Calculated properties

Formula, Symmetry, experiment, Method, Calculated direct gap Eg^dir [eV], Calculated Eg^SOC [eV]
MnGa2S4, I-4, "band gap = 3.75 eV (single crystal, along c, spectroscopic ellipsometry), band gap = 3.47 eV (single crystal, in the basal plane, spectroscopic ellipsometry)", HSE, 3.52, 3.52